First-principles data

At the PBE+SOC level, WMoGeSi in P3m1 shows a density of states within about 0.2 eV of the Fermi level of 0.372 states/eV per atom and a mean Fermi velocity of 3.859 10⁵ m/s.

According to PBE, Ti2CuAl in P4/mmm has a density of states within about 0.2 eV of the Fermi level of 0.904 states/eV per atom.

At the GLLB-SC level, NaCl shows a calculated band gap of 9.52 eV. In experiments on it, the band gap is 9.0 eV.

According to r2SCAN, TaV2 Laves phase in Fd-3m (remark: doubtful) has an electron-phonon coupling constant λ of 1.170 and an electrons' mean free path at 300 K of 1.420 nm.

At the PET-OMAD-S (machine-learned potential) level, Pd3Rh in Pm-3m shows a shear modulus (Hill average) of 71.30 GPa, a Young's modulus (Hill average) of 192.1 GPa, a highest zone-centre vibration of the computed cell of 231.1 cm⁻¹, an energy of mixing from Pd and Rh in the Fm-3m structure of 86.00 meV/atom, a Poisson's ratio (Hill average) of 0.347 and a longitudinal speed of sound in a polycrystal of 4.981 km/s.

According to r2SCAN, HfWMoC2 in R3m has a density of 12.67 g/cm³, a mean distance to the nearest neighbour of 2.153 Å, a lattice constant a of 3.155 Å, a lattice constant c of 21.99 Å and a mean distance from the Hf site to its 3 nearest neighbours of 2.231 Å.

At the PBEsol level, rock-salt NbC (under uniaxial strain of +0.75% in the [001] direction) shows a calculated band gap of 0.00 eV. Measurements on unstrained NbC (Fm-3m) find a band gap of 0 eV (a metal, no gap).

According to r2SCAN, rock-salt LaS in Fm-3m has a volume of 25.5 Å³/atom. When LaS (Fm-3m) is measured, the volume is 24.24 Å³/atom (diffraction).

At the rSCAN level, KF in Fm-3m shows a mean electron mass of 0.54 m_e.

At the PBEsol level, SrZn2Sb2 in P-3m1 (+4.5% isotropic strain within the (0001) plane) shows a calculated band gap of 0.00 eV. Experiment gives unstrained SrZn2Sb2 (P-3m1) a band gap of 0.27 eV (polycrystal, thermal gap from the Seebeck maximum).

According to LDA, CdGeN2 in R-3m (remark: without LO-TO splitting) has a top optical phonon of 611 cm-1.

At the HSE06 level, Al2AsSb in P-4m2 (-0.75% isotropic strain within the (001) plane) shows a calculated smallest direct gap of 1.328 eV.